{"compound": "ZnSb2", "space_group": "P2_1/c, No. 14", "system": "temperature: 600, bands: hse06, doping: 19", "method": "r2SCAN's bands fitted to HSE06's (with spin-orbit coupling)", "band gap of the bands used, in HSE06 with spin-orbit coupling, negative for an overlap [eV]": 0.80}
{"compound": "MgAl3GeN5", "space_group": "Pmn2_1, No. 31", "method": "DFT-r2SCAN", "electronic permittivity by r2SCAN": 4.37}
{"compound": "Ca2Zr7O16", "space_group": "C2/m, No. 12", "method": "DFT-r2SCAN", "electronic permittivity": 4.41, "lowest optical vibration at Γ [cm⁻¹]": -141, "highest vibration at Γ, with the longitudinal shift [cm⁻¹]": 799}
{"compound": "TiMn2Co6Si3", "space_group": "Immm, No. 71", "method": "DFT-r2SCAN", "computed band gap [eV]": 0.00}
{"compound": "Li10Au3Ge3Te2", "space_group": "R3m", "system": "wavelength: 633, thickness: 10", "method": "DFT-r2SCAN", "least plasma energy over polarisations [eV]": 0.44, "ratio of the second-greatest to the greatest of the three principal plasma energies": 1, "reflectance at 633 nm [%]": 29, "plasmonic quality −ε1/ε2 at 633 nm": 0.00, "lightness L*": 58, "redness a*": 3}
{"compound": "ordered Zr0.5Ti0.5NbO3N", "space_group": "P-1, No. 2", "method": "a fit to the RPA's screening (on r2SCAN's bands)", "inverse range of the screening [Å⁻¹]": 1.45}
{"compound": "Cs2NaInSb2", "space_group": "Ibam, No. 72", "method": "r2SCAN+rVV10", "formation energy [eV/atom]": -0.65}
{"compound": "Ta2VB2", "space_group": "P4/mbm", "method": "DFT-r2SCAN", "density [g/cm³]": 12.41, "energy above competing phases [meV/atom]": -49, "cohesive energy [eV/atom]": 7.41, "states at Fermi level [per eV per atom]": 0.29}
{"compound": "LiCoO2", "space_group": "Pnma, No. 62", "method": "DFT-r2SCAN", "shear modulus [GPa]": 130, "Young's modulus [GPa]": 319, "measured": "LiCoO2 (R-3m): shear modulus = 80 GPa (pulse-echo ultrasound), Young's modulus = 198 GPa (pulse-echo ultrasound)"}
{"compound": "(NO)(AsF6)", "space_group": "I2_13, No. 199", "system": "element: O", "method": "the Bethe-Salpeter equation for an X-ray absorption spectrum (on r2SCAN's bands)", "cross-section at the first peak of the O K edge by the Bethe-Salpeter equation [Mb]": 10.44}
{"compound": "LiNi3Zn2", "space_group": "P-3m1, No. 164", "system": "spin-orbit: if heavy", "method": "DFT-r2SCAN", "resistivity at 300 K of a square wire 8 nm wide in r2SCAN, with any correction for spin-orbit coupling [μΩ cm]": 19.2}
{"compound": "Au4InGa3O8", "space_group": "P63/mmc", "method": "DFT-r2SCAN", "shear modulus [GPa]": 53, "Young's modulus [GPa]": 143}